Simulation summary

compound	space group	case	method	remark	formation energy from the elements [eV per atom]	experimental value
CdHgSSe	P3m1	-	DFT-PBEsol	-	-0.38	-
Cd$_3$ZnN	Pm-3m	-	BLYP	-	0.39	-
ordered Hf$_{0.25}$Zr$_{0.75}$O$_2$	P1	-	DFT-r2SCAN	-	-3.83	-
ZrSi5C2Ge4	Cm	-	PET-OMat-S (machine-learned potential)	-	0.13	-
Mo$_4$MnAs	P4/mcc	-	DFT-PBE	-	0.08	-
HfSn$_2$S$_3$Se$_3$	P3m1	-	PET-OMAD-S (machine-learned potential)	doubtful: it includes the strain energy of another functional's geometry	-0.71	-
Al$_2$SbBr	Cm	-	MACE-MPA-0 (machine-learned potential)	doubtful: it includes the strain energy of another functional's geometry	-0.20	-
MgHfO$_3$	R3c	-	SCAN	doubtful: it includes the strain energy of another functional's geometry	-3.56	-
Ta$_5$NbC$_3$	Cm	-	DFT-PBEsol	-	-0.65	-
CoNi$_3$Si$_4$	Pm	-	DFT (LDA)	doubtful: it includes the strain energy of another functional's geometry	-0.60	-
RbZn$_4$As$_3$	P4/mmm	-	PBEsol+D3(BJ)	doubtful: it includes the strain energy of another functional's geometry	-0.22	-
GePb3C3Sn	Pmm2	-	DFT-PBEsol	-	1.12	-
GeHf3O8	Cmmm	-	DFT-PBE	-	-3.01	-
L12 Fe$_3$Al	-	spin-polarized, FM	AM05	doubtful: it includes the strain energy of another functional's geometry	-0.18	Fe3Al (Fm-3m): formation enthalpy = -0.202 eV/atom (assessed experimental data)
Ni4AlAs3	P-3m1	P-3m1 order with 12% unlike pairs	SevenNet-0 (machine-learned potential)	-	-0.34	-
SnO$_2$	P6$_2$22	-	DFT-PBE	doubtful: it includes the strain energy of another functional's geometry	-1.19	SnO2 (P42/mnm): formation enthalpy = -577.6 kJ/mol, or -1.995 eV/atom (298 K)